First-principles data

At the DFT-r2SCAN level, Ge2SiO6 in C2/c, No. 15 shows a B0 of 31 GPa.
At the DFT-r2SCAN level, Gd2Zn6Ge3 in P-62m, No. 189 shows a cell volume per atom of 18 A^3/atom. In the lab, it shows a volume of 18.29 Å³/atom (diffraction).